Compound, Space group, System, Method, Remark, Result, observed
Ta2AsP, Imm2, "(010) surface, 6.7 Å film", DFT-LDA, -, mean distance to the nearest neighbour 2.482 Å; distance between the film's outermost nuclei 5.553 Å; shortest distance between two atoms 2.448 Å, -
GeCSi6O16, P-4, -, r2SCAN+rVV10, doubtful: it includes the strain energy of another functional's geometry, energy of mixing from GeSi3O8 and CSi3O8 in the P-4 structure -0.404 meV/atom, -
chalcopyrite magnesium silicon arsenide, -, "(110) surface plane, 4.2 Å thick layer", r2SCAN meta-GGA, -, electron affinity 4.2 eV, -
monoclinic gallium oxide, -, "(100) surface plane, 17.9 Å thick layer", HSE06@PBE, -, electron affinity 4.4 eV, "electron affinity = 4 eV (single crystal, (100) face, photoemission spectroscopy)"
InGaSe2, P3m1, "sheet, 3 layers", PBEsol+D3(BJ), -, calculated smallest direct gap 0.815 eV, -
InGaS₃, R3c, -, DFT (PBEsol), -, lowest optical phonon at the zone centre (negative if imaginary) 67.55 cm⁻¹, -
Ga₂AsSb, P3m1, "(112̄0) surface plane, 6.3 Å thick layer", HSE06+D4, -, ionization energy 5.4 eV, -
GaAlN₂, Cm, "(010) surface plane, 4.8 Å thick layer", PBE0@PBE, -, electron affinity 3.2 eV, -
CsCl-type cesium hydride, -, "(110) surface plane, 13.6 Å thick layer", DFT (PBEsol), doubtful: it includes the strain energy of another functional's geometry, surface energy 0.2 J/m2, -
Cu₄BiSb₃S₈, Pm, -, DFT (PBEsol), -, density 5.553 g/cm³; mean distance to the nearest neighbour 2.326 Å; lattice constant a 6.046 Å; lattice constant b 3.791 Å; lattice constant c 14.15 Å; β of the conventional cell 90.01 °, -
In, Fm-3m, "(001) surface, 14.4 Å film", PBE+rVV10L, doubtful: it includes the strain energy of another functional's geometry, surface energy 0.5 J/m2, In (I4/mmm): mean surface energy = 0.63 J/m² (generally measured just below melting point)
MgZn, Amm2, -, PET-OMat-S (machine-learned potential), doubtful: it relaxed to a cell whose proportions differ from the given one's by over 8%, volume 18 Å³/atom, -